First-principles data

* barium zinc fluoride (BaZnF$_{4}$) [Cmc2$_{1}$]: rev-vdW-DF2 G$_{iso}$ 24.7 GPa, polycrystalline elastic modulus E 65.0 GPa, isotropic Poisson's ratio 0.313, single-crystal elastic constant C11 130 GPa, single-crystal elastic constant C12 44.0 GPa, single-crystal elastic constant C13 62.9 GPa
* defect chalcopyrite HgGa2S4 [I-4]: PBE0 volume 23.0 Å³/atom; vs expt.: volume 22.21 Å³/atom (diffraction)
* bcc molybdenum: r²SCAN single-crystal elastic constant C33 491 GPa, single-crystal elastic constant C44 105 GPa, single-crystal elastic constant C66 105 GPa; vs expt.: C44 109 GPa (single crystal, 293 K)
* chalcopyrite cadmium tin phosphide, geometry: r2SCAN-rVV10: HSE06, changed by as much as spin-orbit coupling changes the semilocal one theoretical E$_{gap}$ 1.20 eV; vs expt.: band gap 1.17 eV (chalcopyrite)
* Zn$_{2}$MoO$_{4}$(SeO$_{3}$) [P2$_{1}$], with r2SCAN cell and atomic positions: DD-RSH-CAM with spin-orbit coupling theoretical E$_{gap}$ 6.91 eV
* M-type hexaferrite strontium ferrite: PBE+U spin magnetic moment of Fe 3.87 μB, spin magnetic moment of O 0.38 μB
* perovskite lanthanum rhodate: AM05 volume 12.3 Å³/atom; vs expt.: volume 12.43 Å³/atom (294 K, diffraction)
* D022 TaPd$_{3}$: rVV10 E$_{f}$ -0.46 eV atom⁻¹; vs expt.: formation enthalpy -144.4 kJ/mol (direct synthesis calorimetry at 1473 K)
* Re$_{4}$Si$_{7}$ [Cm]: r²SCAN crystal cohesive energy 6.13 eV atom⁻¹
* Na2SO3 [P-3]: BEEF-vdW length of lattice vector a 5.545 Å, unit cell dimension c 6.224 Å; vs expt.: a = 5.451, c = 6.152 Å (hexagonal)
* diamond-cubic germanium [Fd$\bar{3}$m], with r2SCAN cell and atomic positions: G0W0 from HSE06 theoretical lowest direct bandgap 0.99 eV
* B1 potassium chloride: revPBE+D3 E$_{f}$ -2.16 eV atom⁻¹; vs expt.: formation enthalpy -436.5 kJ/mol, or -2.262 eV/atom (298 K)
* sphalerite zinc(II) selenide: LAK theoretical lowest direct bandgap 2.11 eV; vs expt.: band gap 2.58 eV (298 K)
* KAl$_{3}$(SO$_{4}$)$_{2}$(OH)$_{6}$ [R$\bar{3}$m]: DFT-LDA theoretical lowest direct bandgap 6.38 eV
* monoclinic copper(II) oxide: DFT-LDA (remark: without LO-TO splitting) ω$_{max}$(Γ) 560 cm-1; vs expt.: highest zone-centre phonon 625 cm⁻¹ (monoclinic (tenorite), powder, 300 K, Raman spectroscopy)
* zircon-type neodymium vanadate: GGA-PBE (remark: 4f levels left out) theoretical lowest direct bandgap 2.94 eV; vs expt.: optical gap 3.72 eV (zircon, single crystal, 298 K, direct, optical absorption)
* lithium metaaluminate (LiAlO$_{2}$) [P4$_{1}$2$_{1}$2]: HSEsol T$_{Debye}$ 687 K; vs expt.: LiAlO2 (phase not stated): Debye temperature 676 K (calorimetric, low-temperature heat capacity)
* In(OH)3 [R-3]: GGA-PBE volume 9.4 Å³/atom
* rocksalt europium(II) telluride: HSE06+D3 net spin moment 3.50 μ_B/atom
* NaOsO$_{3}$ [Pnma]: optB88-vdW incompressibility 158 GPa; vs expt.: bulk modulus 152 GPa (orthorhombic perovskite, synchrotron XRD compression to 41 GPa)
* Rb(H2SeO3)(HSeO3) [P212121]: PBE+D3 theoretical E$_{gap}$ 4.15 eV; vs expt.: optical gap 4.84 eV (single crystal, 293 K, optical absorption edge)
* D024 TiNi$_{3}$: r²SCAN G$_{iso}$ 109 GPa, polycrystalline elastic modulus E 279 GPa, isotropic Poisson's ratio 0.283, single-crystal elastic constant C11 372 GPa, single-crystal elastic constant C12 147 GPa, single-crystal elastic constant C13 121 GPa
* CuSe$_{3}$Br [Pmna]: optB88-vdW incompressibility 23 GPa
* BiVO$_{2}$(SeO$_{3}$)$_{2}$ [P2$_{1}$/c]: LAK length of lattice vector a 6.904 Å, b 7.181 Å, unit cell dimension c 27.615 Å, β angle 90.24 deg
* BaLa$_{2}$ZnO$_{5}$ [I4/mcm]: r²SCAN+D4 E$_{f}$ -3.12 eV atom⁻¹
* marcasite-type osmium diphosphide [Pnnm]: RPBE theoretical lowest direct bandgap 1.04 eV
* rubidium-intercalated graphite (RbC$_{8}$): r²SCAN+D3 longitudinal sound speed 9.04 km/s, transverse sound speed c$_{T}$ 5.43 km/s, T$_{Debye}$ 364 K; vs expt.: Debye temperature 361.9 K (calorimetric, low-temperature calorimetry)
* Cs$_{2}$ZnSn$_{3}$Se$_{8}$ [P2$_{1}$2$_{1}$2$_{1}$], geometry: r2SCAN-rVV10: HSE (remark: it relaxed far from the starting structure) theoretical E$_{gap}$ 2.02 eV; vs expt.: band gap 2.12 eV (orthorhombic)
* RhSb3 [Im-3]: B3LYP volume 26.2 Å³/atom; vs expt.: volume 24.59 Å³/atom (diffraction)
* α-beryllium chloride [Ibam]: optB88-vdW volume 21.7 Å³/atom; vs expt.: volume 22.58 Å³/atom (diffraction)
* V2GeC [P63/mmc]: r²SCAN+D4 single-crystal elastic constant C33 312 GPa, single-crystal elastic constant C44 170 GPa, single-crystal elastic constant C66 86.1 GPa
* Lu5In3 [P63/mcm]: SCAN E$_{f}$ -0.48 eV atom⁻¹